Computed values

| Crystal | Space group | Theory | Bulk elastic modulus [GPa] | measured |
|---|---|---|---|---|
| NbAs (niobium arsenide) | I4₁md | PET-OMAD-S (machine-learned potential) | 155 | bulk modulus = 179.6 GPa (tetragonal, powder, 300 K, high-pressure XRD) |
| AlInSb₂ | P3m1 | CHGNet 0.3.0 (machine-learned potential) | 30 | - |
| HfZr₄O₁₀ | R3̄m | SevenNet-l3i5 (machine-learned potential) | 236 | - |
| ZrSi2GeO8 | P-1 | MACE-MPA-0 (machine-learned potential) | 226 | - |
| Cu2S | Fm-3m | PET-OMat-S+D3(BJ) (machine-learned potential) | 128 | - |
| MoWN₂ | P3̄m1 | PET-OMAD-S (machine-learned potential) | 359 | - |
| PtSnS₄ | P2/m | PBE+D3(BJ) | 45 | - |
| Sn4Se3S | Pm-3m | PBE | 51 | - |